Computed values

With r2SCAN, we obtain for the (11-20) facet of KNaI2 (R-3m) (7.1 Å slab) a conduction band minimum below the vacuum level of 1.6 eV.

With AM05, we obtain for the (010) surface of TiTaSi4 (Amm2) (3.6 Å film) a work function Φ of 4.5 eV.

With PET-OMAD-S (machine-learned potential), we obtain for Al5P4As (Imm2) a formation energy from the elements of -0.5 eV per atom.

With PBE, we obtain for In-site Hg (site 1 of 2) in In2AlGaSb4 (R3m) (1 in every 8 substituted) a unit-cell parameter a of 4.531 Å, a c-axis lattice parameter of 44.73 Å, an average distance from the impurity site to the 4 nearest atoms of 2.811 Å and a ΔV_atom/V_atom of -0.388 %.

Calculations on the (11-20) surface of In2Ga2AlAs5 (R3m) (8.2 Å film) with r2SCAN+D3(BJ)-ATM (remark: doubtful: it includes the strain energy of another functional's geometry) yield a specific surface energy of 0.7 J/m2.

With PBEsol, we obtain for the (1 0 0) facet of Tl2NiSnTe4 (I-42m) (12.5 Å slab) a work function Φ of 4.7 eV.

With PBE, we obtain for the (100) surface of TlGaSe2 (I4/mcm) (3.9 Å film) a calculated lowest direct band-gap energy E_dir of 0.981 eV.

In experiments on GeSe (Pnma), the smallest direct gap is 1.52 eV (nanostructure, 4 layers, diffuse reflectance). Calculations on a two-dimensional crystal of alpha-germanium monoselenide (3L) with HSE06 yield a calculated lowest direct band-gap energy E_dir of 1.440 eV.

Experimentally, GaTe0.5Se0.5 (alloy, monoclinic, C2/m) has a band gap of 1.8 eV (nanostructure, photoluminescence). With HSE06@PBE, we obtain for Ga2TeSe (Cm) a calculated E_gap of 1.3 eV.

Calculations on the (11-20) facet of GaAlSb2 (P3m1) (6.5 Å slab) with SevenNet-0+D3(BJ) (machine-learned potential) yield a specific surface energy of 0.6 J/m2.

With PBEsol, we obtain for the (110) surface of ScGe (Cmcm) (11.1 Å film) a work function Φ of 2.6 eV.

With PBE, we obtain for the (11-20) facet of 2H-copper indium oxide (P6_3/mmc) (8.4 Å slab) a conduction band minimum below the vacuum level of 4.4 eV.

With PBE, we obtain for the (11-20) surface of K2HCl (R-3m) (8.6 Å film) a film thickness (nucleus to nucleus) of 6.880 Å and a smallest interatomic separation of 2.658 Å.

Calculations on a sheet of Sb4Se5S with PBE yield a calculated E_gap of 0.5 eV.

With PBEsol, we obtain for Zn-site Au in Mg2ZnO3 (P2/m) (1 in every 8 substituted) a substitution energy E_sub of 4.9 eV.

Calculations on a film with its surfaces parallel to the (10-10) planes of zinc sulphide (ZnS) (about 13 Å thick, with oxygen in place of the outermost sulfur) with HSE06@PBE yield a calculated E_gap of 2.7 eV.

Calculations on the (11-20) facet of Cd3SSeTe (P3m1) (4.4 Å slab) with PBE+D3(BJ) yield a calculated E_gap of 2.2 eV.

Calculations on CsCl-type NiMn with revPBE yield a net magnetization of 2.2 μB/atom.

With r2SCAN, we obtain for SrAg4AsSb (R3m) a unit-cell parameter a of 4.662 Å and a c-axis lattice parameter of 24.89 Å.

Calculations on the (11-20) facet of AlGaN2 (P3m1) (6.3 Å slab) with PBE yield a VBM depth below vacuum of 5.8 eV.

With PBEsol, we obtain for NiRh3Cu2Al2 (Fmm2) a crystal density of 8.973 g/cm^3, a mean nearest-neighbor separation of 2.557 Å, a unit-cell parameter a of 5.342 Å, a lattice constant b of 7.318 Å, a c-axis lattice parameter of 10.38 Å and a mean Ni–neighbor distance (12 nearest neighbors) of 2.617 Å.

Calculations on the (10-11) surface of BaCd2P2 (P-3m1) (6.9 Å film) with SevenNet-0 (machine-learned potential) yield a specific surface energy of 0.3 J/m2.

With PET-OMat-S (machine-learned potential), we obtain for Co2NiCu2Al5 (P4mm) an isotropic shear modulus μ (Hill approximation) of 67.55 GPa, a Young's modulus E in the Hill approximation of 175.1 GPa, an elastic stiffness constant C11 of 192.2 GPa, an elastic stiffness constant C12 of 118.8 GPa, an elastic stiffness constant C13 of 122.7 GPa and an elastic stiffness constant C33 of 173.3 GPa.

With rev-vdW-DF2, we obtain for Ge2SSe (Pmc2_1) a formation energy from the elements of -0.3 eV per atom.

When TiO2 (rutile, P42/mnm) is measured, the mean surface energy is 2.2 J/m² (anhydrous surface). With PBE, we obtain for the (0 0 1) facet of baddeleyite-type titania (10.0 Å slab) a specific surface energy of 0.5 J/m2.

With PBE, we obtain for the (11-20) facet of titanium aluminide (TiAl) (P-6m2) (8.6 Å slab) a mean nearest-neighbor separation of 2.738 Å, a film thickness (nucleus to nucleus) of 7.074 Å and a smallest interatomic separation of 2.706 Å.

Calculations on ZrSn2S6 (C2/m) with HSE06@PBE yield a calculated lowest direct band-gap energy E_dir of 1.980 eV.

Calculations on the (110) surface of CsTlClI (P4mm) (10.6 Å film) with LDA yield a VBM depth below vacuum of 5.2 eV.

With vdW-DF-cx, we obtain for the (0 0 1) facet of C54-titanium disilicide (12.7 Å slab) (remark: doubtful: it includes the strain energy of another functional's geometry) a specific surface energy of 2.3 J/m2.

Calculations on MgZnGe2O6 (R3) with LDA yield an orientationally averaged effective hole mass (harmonic average) of 2.078 mₑ.

Calculations on SnSi4 (C2/m) with r2SCAN yield a formation energy from the elements of 0.1 eV per atom.

With PBE, we obtain for a film with its surfaces parallel to the (11-20) planes of strontium nitride fluoride (Sr2NF) (roughly 8 Å in thickness, a {110} face of the cubic parent, outermost fluorine substituted with chlorine) a VBM depth below vacuum of 2.5 eV.